Computed values

Within r²SCAN, trigonal Be2 C2 Nb1 (P3̄m1, #164) is found to have a magnetic moment of 0.0 μB/atom.
In the lab, Ca2PbO4 (Pbam) shows a band gap of 2.94 eV (orthorhombic, powder). Within HSE06, Ca2PbO4 (Pbam) is found to have a calculated band gap of 2.9 eV.
tetragonal Ba1 Ca1 H3 Rb1 S1 (P4/nmm, #129) was studied in PBEsol ΔSCF, scaled to measurement, where its estimated energy of Ce³⁺'s lowest 4f-5d absorption equals 2.15 eV.
tetragonal Fe1 Sb1 Ti1 (P4/nmm, #129) was studied in r²SCAN, where its largest atomic moment equals 2.42 μB, its magnetisation equals 0.26 T and its size of the spin polarisation at Fermi level equals 49 %.